First-principles data

With SCAN, we obtain for tetragonal GaY2 (I4/mmm, No. 139) a mean density of states in a window of roughly ±0.2 eV centred on EF of 0.818 states/eV per atom and an avg. Fermi velocity vF of 3.043 10⁵ m/s.
Calculations on δ-HfN (under +5.4% shear between [001] and [110]) with DFT-LDA (remark: without LO-TO splitting) yield a maximum zone-center phonon frequency (no LO-TO splitting) of 524 1/cm.
With DFT (PBEsol), we obtain for tetragonal InCu2Au (I-4m2, No. 119) a volume per atom of 15.1 Å^3/atom.
With HISS, we obtain for orthorhombic In3AlO4 (Amm2, No. 38) a polycrystalline shear modulus in the Voigt-Reuss-Hill approximation of 35.86 GPa, a Young's modulus E in the Hill approximation of 97.08 GPa, a highest Gamma-point phonon wavenumber of the calculated cell of 683.5 1/cm, a formation energy referenced to the I4/mmm phases of InO and AlO of -16.11 meV/atom, a ν (Hill average) of 0.354 and a polycrystalline longitudinal sound velocity of 5.362 km s⁻¹.
With SevenNet-0 (machine-learned potential), we obtain for monoclinic Sn2CdBeSbAs3 (Cm, No. 8) ((001) biaxial strain, ε = -2.4%) an energy difference ΔE with respect to the unstrained lattice of 5.165 meV/atom and an average in-plane stress (tensile positive) of -1.274 GPa.
Calculations on tetragonal GaSc3N4 (I4/mmm, No. 139) (at p = 5 GPa) with HSE06 hybrid DFT yield a theoretical band-gap energy of 1.60 eV.
Calculations on ZnTiO3 (Cmc21) with DFT (PBEsol) (remark: doubtful) yield an orientationally averaged effective hole mass (harmonic average) of 1.738 mₑ.
Calculations on chalcopyrite TlCuSe2 with DFT (PBEsol) yield a volume per atom of 25.2 Å^3/atom. When it is measured, the volume is 24.81 Å³/atom (diffraction).
Calculations on monoclinic NiZr2S4 (Cm, No. 8) with PBEsol+DMFT yield a long-time d-shell moment in the paramagnet (maximum over sites) of 0.016 μB and a largest equal-time local magnetic moment of any d shell of 1.004 μB.
Calculations on tetragonal Pb4CGe3 (P-4m2, No. 115) with rev-vdW-DF2 yield a volume per atom of 30.1 Å^3/atom.
Calculations on Ba2MgInAu4Zn4 (C2/m) with r2SCAN meta-GGA (remark: without LO-TO splitting) yield a maximum zone-center phonon frequency (no LO-TO splitting) of 217 1/cm.
Calculations on tetragonal CuLa2Sr (P4mm, No. 99) with DFT (PBEsol) yield an E_f of 0.03 eV atom⁻¹.
Calculations on K2HfCl2I4 (C2/m) (-1.2% uniaxial strain along [001]) with r2SCAN meta-GGA yield an energy difference ΔE with respect to the unstrained lattice of 0.374 meV/atom and a σ (uniaxial, tension positive) of -0.270 GPa.
With MACE-MPA-0 (machine-learned potential), we obtain for tetragonal Pt2PdCoN (P4/mmm, No. 123) an E_f of 0.28 eV atom⁻¹.
Calculations on tetragonal Ru4MoTi3 (P4/mmm, No. 123) with r2SCAN meta-GGA yield a volume per atom of 14.5 Å^3/atom.
With optB88-vdW, we obtain for orthorhombic Ni2W (Immm, No. 71) ((001) biaxial strain, ε = +2%) a mean density of states in a window of roughly ±0.2 eV centred on EF of 0.628 states/eV per atom and an avg. Fermi velocity vF of 4.229 10⁵ m/s.
With HSE06 hybrid DFT, we obtain for ZrNi2B2 (I4/mmm) (remark: doubtful: it includes the strain energy of another functional's geometry) an E_f of -0.62 eV atom⁻¹.
With SOGGA, we obtain for rhombohedral Cu4CaSb2 (R-3m, No. 166) an E_f of -0.25 eV atom⁻¹.
Calculations on monoclinic Pb2CoI6 (C2/m, No. 12) with PBEsol+SOC yield a net magnetic moment μ of 0.33 μ_B/atom.
With DFT-LDA, we obtain for cubic Sc2C (Fd-3m, No. 227) (remark: doubtful: it includes the strain energy of another functional's geometry) an E_f of -0.48 eV atom⁻¹.
With r2SCAN meta-GGA, we obtain for RbKAgTiOF5 (Imm2) a lowest zone-centre optic mode frequency (negative when imaginary) of -57.62 1/cm.
With PET-MAD-S 1.6 (machine-learned potential), we obtain for CaMgZn2Cd (I-4m2) a C11 of 48.60 GPa, a C12 of 51.79 GPa, a C13 of 37.33 GPa, a C33 of 79.38 GPa and a C44 of 30.31 GPa.
With r2SCAN+SOC, we obtain for orthorhombic GaTi3C (Cmcm, No. 63) (-1.6% strain applied along the [001] axis) a volume per atom of 13.9 Å^3/atom.
With mBEEF, we obtain for rhombohedral Zn3Mg2S4Te (R3m, No. 160) (remark: doubtful: it includes the strain energy of another functional's geometry) an E_f of -0.99 eV atom⁻¹.